| Crystal | Symmetry | Case | measured | Theory | Remark | Result |
|---|---|---|---|---|---|---|
| CeIr2Si2 | I4/mmm, No. 139 | - | CeIr2Si2 (phase not stated): band gap = 0 eV (a metal, no gap) | r2SCAN meta-GGA | - | calculated band gap 0.00 eV |
| Sm2Hf2O7 | Fd-3m | - | - | r2SCAN meta-GGA | - | shear modulus 102 GPa; Young's modulus 259 GPa |
| AgH | F-43m | - | - | r2SCAN+rVV10 | - | calculated band gap 1.00 eV |
| HfO2: polar orthorhombic HfO2 with 1 Al and 3 H added, and 1 Hf removed, structure 32f306 | - | - | - | Our DFT code (PBEsol) | - | energy from the start -1.01 eV |
| La4NiN | Cmcm, No. 63 | - | - | r2SCAN meta-GGA | - | volume 26.4 Å³ per atom |
| BaSb2F12 | P-1 | - | - | HSE06 hybrid DFT | - | calculated least direct gap 7.38 eV; calculated band gap with spin-orbit coupling 7.39 eV |
| GaAs–40% GaP solid solution with 10^19.9 cm⁻³ Mg doping, grown at 600 °C (anion share 0.4) | - | - | - | Our DFT code (r2SCAN) | - | log10 of the holes per cm³ 19.77; log10 of the compensating charge per cm³ 18.84; log10 of the solubility per cm³ 18.35; supersaturation 0.517 eV |
| Si–NH–Si dimer with HO on the left Si atom and H on the right | - | - | - | GGA-PBE | - | strain and crowding energy -0.03 eV per dimer; ionisation energy 4.15 eV |
| LiHf2Os3Si3 | Amm2, No. 38 | - | - | r2SCAN meta-GGA | - | magnetic moment 0.00 μB per atom |
| BaSc4Au3Pb | P4/nmm | (001) surface | - | r2SCAN meta-GGA | - | work function 1.73 eV |
| rock-salt ScN | Fm-3m | - | density = 4.21 g/cm³ (B1), cohesive energy = 6.7 eV per atom (rock-salt) | r2SCAN meta-GGA | - | density 4.30 g/cm³; cohesive energy 6.59 eV/atom |
| RbCu5S3 | P1 | no spin | - | r2SCAN meta-GGA | - | density 5.01 g/cm³; cohesive energy 3.64 eV/atom |
| CsRbBa2F6 | P21/m | - | - | r2SCAN meta-GGA | - | formation energy -3.59 eV per atom |
| Ba2Sc2O5 | Ima2, No. 46 | - | - | r2SCAN meta-GGA | - | volume 16.3 Å³ per atom |
| ErNi2Sn(110) surface | Fm-3m, No. 225 | - | - | learned potential, on a structure that it relaxed and DFT didn't | - | adsorption energy of H by a learned potential, which relaxed the structure -0.80 eV; adsorption energy of CH3 by a learned potential, which relaxed the structure 0.15 eV; adsorption energy of H less that of CH3 by a learned potential, which relaxed the structure -0.96 eV |
| GaInP2 grown cation-first on Ga3InAs4 that is strained by +0% | - | - | - | Our DFT code (LDA) | positive if it keeps its carrier in the second material | valence band offset 0.208 eV; conduction band offset 0.525 eV |
| Cs2HgF4 | I4/mmm | - | - | r2SCAN+rVV10 | - | density 5.91 g/cm³; energy above competing phases -5 meV/atom; cohesive energy 3.29 eV/atom |
| Y2O2Te | P-3m1 | - | - | HSE06 hybrid DFT | - | magnetic moment 0.00 μB per atom |
| LiLuTe2 | I41/amd, No. 141 | - | - | HSE06 hybrid DFT | - | calculated least direct gap 1.61 eV |
| GaAs, doped with 10^18.5 cm⁻³ Be, grown at 600 °C with anion share 0.5 | - | - | - | VASP (PBEsol) | - | log10 of the holes per cm³ 18.50; acceptor level 0.0202 eV; log10 of the solubility per cm³ 20.48; supersaturation -0.733 eV |
| CuScS2 | P2/m | - | CuScS2 (P3m1): band gap = 2.05 eV (powder, diffuse reflection spectroscopy) | HSE06 hybrid DFT | - | calculated band gap 1.61 eV |
| BiThI7 | C2/m | Pb on Bi's site | - | the study of a defect (r2SCAN+rVV10, against HSE06's band edges, with one trapped carrier's self-interaction removed) | - | defect's formation energy in mid-gap, under the growth that favours it 0.32 eV; peak energy of the emission 1.32 eV; defect's classical barrier to capture 0.48 eV |
| B19 AuCd | Pmma | (001) surface | - | r2SCAN meta-GGA | - | surface energy 0.74 J/m² |
| defect chalcopyrite cadmium aluminum sulfide | I-4, No. 82 | ion: Mn2+ | - | a hybrid's calculation of manganese's light (HSE06 ΔSCF on r2SCAN+U's structure, scaled to measurement) | - | energy of Mn²⁺'s emission 2.10 eV |